Computed values

formula & symmetry & case & experiment & theory & remark & result \\
\hline
ordered In$_{0.2}$Ga$_{0.8}$As & R3m & - & In0.2Ga0.8As (alloy, F-43m): band gap 1.13 eV (film, 300 K, direct, epitaxial single crystal on (100) GaAs, n = 1e17 to 1e18 cm-3, electroreflectance) & r²SCAN+D4 & - & theoretical largest energy gap near the Fermi level 0.453 eV; theoretical energy separation between the highest filled and lowest empty states 0.453 eV \\
Cs2LiCl3 & P21/m & Se substituting for Cl (7-fold site), 1 in 12 & - & GGA-PBE & - & theoretical largest energy gap near the Fermi level 3.335 eV; theoretical energy separation between the highest filled and lowest empty states 0.339 eV \\
ordered Ge$_{0.125}$Si$_{0.875}$ & Pm & - & - & r²SCAN & - & theoretical largest energy gap near the Fermi level 0.512 eV; theoretical energy separation between the highest filled and lowest empty states 0.512 eV \\
InTlP$_2$S$_7$ & C2 & neutral S self-interstitial, supercell size: 33 atoms & - & HSE03 & doubtful: the step to a band edge, which was taken from another method's bands, may not hold here & theoretical largest energy gap near the Fermi level 2.638 eV; theoretical energy separation between the highest filled and lowest empty states 2.638 eV \\
ZnCd$_5$SSe$_5$ & Pm & neutral Zn antisite on the Cd site (site 5 of 5), supercell size: 24 atoms & - & r²SCAN & - & theoretical largest energy gap near the Fermi level 1.009 eV; theoretical energy separation between the highest filled and lowest empty states 1.009 eV \\
In2GaAl2As5 & Cm & - & - & HSE06@PBE & - & theoretical largest energy gap near the Fermi level 0.878 eV; theoretical energy separation between the highest filled and lowest empty states 0.878 eV \\
geikielite (magnesium titanium trioxide) & - & - & band gap 3.7 eV (geikielite) & HSE & - & theoretical largest energy gap near the Fermi level 5.174 eV; theoretical energy separation between the highest filled and lowest empty states 5.174 eV \\
t-hafnium dioxide & - & - & HfO2 (phase not stated): band gap 5.78 eV & revPBE & - & theoretical largest energy gap near the Fermi level 4.738 eV; theoretical energy separation between the highest filled and lowest empty states 4.738 eV \\
TiSi$_2$C$_3$ & I-4m2 & neutral C antisite on the Si site, supercell size: 54 atoms & - & GGA-PBE & - & theoretical largest energy gap near the Fermi level 0.792 eV; theoretical energy separation between the highest filled and lowest empty states 0.792 eV \\
AlGa$_5$P$_3$As$_3$ & P1 & neutral As antisite on the P site (site 1 of 3), supercell size: 36 atoms & - & PBE0@PBE & - & theoretical largest energy gap near the Fermi level 2.632 eV; theoretical energy separation between the highest filled and lowest empty states 2.632 eV \\
ScInCu$_2$O$_4$ & P-3m1 & neutral Cu vacancy, supercell size: 32 atoms & - & GGA-PBEsol & - & theoretical largest energy gap near the Fermi level 1.215 eV; theoretical energy separation between the highest filled and lowest empty states 0.000 eV \\
Sc$_2$F$_3$Br$_3$ & - & Se-on-Br substitution in a sheet, substituted fraction x = 1/12 & - & GGA-PBE & - & theoretical largest energy gap near the Fermi level 1.951 eV; theoretical energy separation between the highest filled and lowest empty states 0.676 eV \\
ordered Mg$_{0.25}$Zn$_{0.75}$O & P3m1 & - & Mg0.25Zn0.75O (alloy, P63mc): band gap 3.83 eV (film, optical absorption) & HSE & - & theoretical largest energy gap near the Fermi level 2.822 eV; theoretical energy separation between the highest filled and lowest empty states 2.822 eV \\
Al$_2$GaIn$_2$N$_5$ & R3m & C-on-N substitution (next to 3 Ga and 1 In), substituted fraction x = 1/15 & - & HSEsol & - & theoretical largest energy gap near the Fermi level 1.763 eV; theoretical energy separation between the highest filled and lowest empty states 0.000 eV \\
ZnCdSi$_2$O$_6$ & R3 & neutral Si self-interstitial, supercell size: 40 atoms & - & GGA-PBE & - & theoretical largest energy gap near the Fermi level 1.352 eV; theoretical energy separation between the highest filled and lowest empty states 0.629 eV \\
CaF2 & Fm-3m & Se substituting for F, 1 in 16 & undoped CaF2 (fluorite, Fm-3m): band gap 12.0 eV & GGA-PBEsol & - & theoretical largest energy gap near the Fermi level 4.621 eV; theoretical energy separation between the highest filled and lowest empty states 0.000 eV \\
ordered Mg$_{0.5}$Zn$_{0.5}$O & P-4m2 & - & Mg0.5Zn0.5O (alloy): band gap 4.5 eV (film) & r²SCAN & - & theoretical largest energy gap near the Fermi level 2.402 eV; theoretical energy separation between the highest filled and lowest empty states 2.402 eV \\
4H-carborundum & - & P-on-C substitution (site 1 of 2), substituted fraction x = 1/16 & undoped SiC (4H, P63mc): band gap 3.27 eV & GGA-PBEsol & - & theoretical largest energy gap near the Fermi level 0.965 eV; theoretical energy separation between the highest filled and lowest empty states 0.000 eV \\
ordered Sn$_{0.0625}$Ge$_{0.0625}$Si$_{0.875}$ & Cm & - & - & PBEsol0 & - & theoretical largest energy gap near the Fermi level 1.324 eV; theoretical energy separation between the highest filled and lowest empty states 1.324 eV \\
ZnHgSeTe & R3m & - & - & PBE0 & doubtful: the run may have ended in a false, metastable or unconverged electronic or spin state & theoretical largest energy gap near the Fermi level 0.719 eV; theoretical energy separation between the highest filled and lowest empty states 0.719 eV \\
GeSiN$_2$O & Cm & - & - & PBE0 & - & theoretical largest energy gap near the Fermi level 5.755 eV; theoretical energy separation between the highest filled and lowest empty states 5.755 eV \\
thortveitite-type In2Ge2O7 & C2/m & N substituting for O (site 3 of 3), 1 in 21 & undoped In2Ge2O7 (C2/m): band gap 4.43 eV & HSE06@PBE & - & theoretical largest energy gap near the Fermi level 2.993 eV; theoretical energy separation between the highest filled and lowest empty states 2.993 eV; total spin magnetic moment of the cell 1 Bohr magnetons; maximum atom-resolved spin moment 0.301 Bohr magnetons \\
monoclinic ZrO2 & P21/c & neutral O vacancy (4-fold site), 24-atom cell & undoped ZrO2 (P21/c): band gap 5.5 eV & HSE06@PBE & - & theoretical largest energy gap near the Fermi level 3.203 eV; theoretical energy separation between the highest filled and lowest empty states 1.950 eV \\
GaAlPAs & Pmm2 & neutral As interstitial, 32-atom cell & - & GGA-PBEsol & - & theoretical largest energy gap near the Fermi level 0.427 eV; theoretical energy separation between the highest filled and lowest empty states 0.000 eV \\